Simulation summary

Compound, Symmetry, System, Functional, Remark, Result, measured
NbScSe4, "P2/m, no. 10", -, PBE+D3(BJ), -, formation energy -1.1 eV per atom, -
CdPt2Sr2, "Immm, no. 71", -, PBE, doubtful: it includes the strain energy of another functional's geometry, formation energy -0.7 eV per atom, -
VS2, "P-3m1, no. 164", "2D sheet, 2 layers", PBE, -, work function 5.5 eV, -
Ta2NbC3, Immm, "(001) surface, 4.7 Å film", PBEsol, -, density of states within about 0.2 eV of the Fermi level 0.702 states/eV per atom, -
ordered Sn0.5Ge0.5, "P3m1, no. 156", "neutral Sn vacancy defect (next to 4 Ge), 32-atom cell, Sn-rich", SevenNet-0 (machine-learned potential), -, formation energy 0.9 eV, -
wurtzite AlN, P63mc, -, r²SCAN, -, volume 10 Å³ per atom, volume = 10.43 Å³/atom (diffraction)
NiAs-type MnTe, -, "(11-20)-oriented surface, 4.2 Å film", PBE, not the ground state, mean distance to the nearest neighbour 2.776 Å; distance between the film's outermost nuclei 2.952 Å; shortest distance between two atoms 2.776 Å, -
GaCr2C MAX phase, -, "neutral C vacancy defect, 32-atom cell, from the pure elements", PBEsol, -, formation energy 0.9 eV, -
Pb3S2Se, "I4/mmm, no. 139", "(1 1 0)-oriented surface, 6.1 Å film", PBEsol, -, electron affinity 3.1 eV, -
Al5Pt3CoRu, "Amm2, no. 38", -, PBE, -, calculated band gap 0.0 eV, -
IrRu, "R-3m, no. 166", "(11-20)-oriented surface, 8.1 Å film", r²SCAN, -, density of states within about 0.2 eV of the Fermi level 1.338 states/eV per atom, -
ordered InP0.75As0.25, "Cm, no. 8", "(0 1 0)-oriented surface, 4.2 Å film", PBEsol, -, electron affinity 3.6 eV, -
Mn2P, "P-62m, no. 189", -, PBE, -, lattice constant a 6.086 Å; lattice constant c 3.269 Å, "a = 6.092, c = 3.457 Å (hexagonal)"
Cu4OS, P-43m, "(110) surface, 6.4 Å film", PBEsol, -, electron affinity 4.7 eV, -
VSnS4, C2/m, -, PBE+D3(BJ), -, formation energy -0.6 eV per atom, -
TaBiO4, "I41/amd, no. 141", "(1 1 0)-oriented surface, 10.6 Å film", HSE06@PBE, -, calculated smallest direct gap 4.469 eV, "bulk TaBiO4 (P-1): band gap = 3.06 eV (powder, UV-vis diffuse reflectance)"